Calculated properties

Formula & Space group & System & Theory & Remark & Result & lab value \\
\hline
In2B3As2Sb3 & Imm2 & - & AM05 & - & volume per atom 21.7 Å3/atom & - \\
rhombohedral TlOsCl$_{6}$ & R$\bar{3}$m, #166 & - & r2SCAN+rVV10 & - & volume per atom 25.7 Å3/atom & - \\
orthorhombic CoW & Pmma, #51 & biaxially strained by -0.75% in the (001) plane & PET-MAD-S 1.6 (machine-learned potential) & - & volume per atom 12.8 Å3/atom & - \\
Mg3Sb2 & P-3m1 & +1.5% uniaxial strain along [0001] & PBEsol & doubtful & c-axis lattice thermal conductivity at room temperature 1.769 W m-1 K-1 & unstrained Mg3Sb2 (P-3m1): thermal conductivity = 2.08 W/(m K) (295 K) \\
tetragonal NiAg$_{2}$W & P4/mmm, #123 & - & LDA & doubtful: it includes the strain energy of another functional's geometry & formation energy 0.76 eV atom⁻¹ & - \\
hexagonal Cd$_{3}$AgLa$_{2}$ & P$\bar{6}$m2, #187 & - & PBEsol & - & formation energy -0.35 eV atom⁻¹ & - \\
SnSi3 & Pmmn & -4.5% uniaxial strain along [010] & r2SCAN & - & longest Sn bond length in the first coordination shell 2.570 Å; mean transverse normal strain 0.957 % & - \\
Cs2KLa3Se6 & C2/m & - & PBEsol & - & Voigt–Reuss–Hill shear modulus 18.66 GPa; Young's modulus (Voigt–Reuss–Hill average) 47.41 GPa; ω$_{max}$(Γ) of the simulation cell 162.6 cm⁻¹; Poisson's ratio from the Hill-averaged bulk and shear moduli 0.270; speed of sound (longitudinal, polycrystalline) 3.490 km/s; v$_{t}$ (polycrystal) 1.958 km/s & - \\
tetragonal AuMoTi$_{2}$ & P4/mmm, #123 & - & HSEsol & - & D(E) averaged from about 0.2 eV below to about 0.2 eV above E$_{F}$ 0.611 states/eV per atom; average Fermi velocity 4.044 10⁵ m/s & - \\
Li2Tl2STe3 & C2 & - & LDA (VWN) & - & computed band gap 0.57 eV & - \\
orthorhombic Ag$_{3}$Sb & Pmmn, #59 & biaxially strained by +1.5% in the (010) plane & PBEsol & - & softest optical mode frequency at q = 0 (negative if unstable) 49.06 cm⁻¹ & - \\
Ti3C2Si & P63/mmc & - & PET-MAD-S 1.6 (machine-learned potential) & - & formation energy -0.97 eV atom⁻¹ & - \\
rhombohedral ordered In$_{0.75}$Ga$_{0.25}$Se$_{0.75}$S$_{0.25}$ & R3m, #160 & under an applied pressure of 3 GPa & PET-OMat-S+D3(BJ) (machine-learned potential) & without LO-TO splitting & top zone-centre optical mode 284 cm⁻¹ & - \\
tetragonal AlMoV$_{2}$ & P4$_{2}$/mmc, #131 & - & PBEsol & - & volume per atom 13.9 Å3/atom & - \\
tetragonal TiHgCu$_{2}$S$_{4}$ & I$\bar{4}$2m, #121 & - & PBE0 & - & computed band gap 1.99 eV & - \\
GaSb3STe5 & R3m & at 4 GPa & HSE06 & - & computed band gap 0.00 eV & - \\